La4Al5Br2 (Cmmm): theory against experiment

### Volume
| source | value | notes |
|---|---|---|
| DFT (r2SCAN) | 27.99 Å³/atom | calculated |
| experiment | 27.27 Å³/atom | diffraction |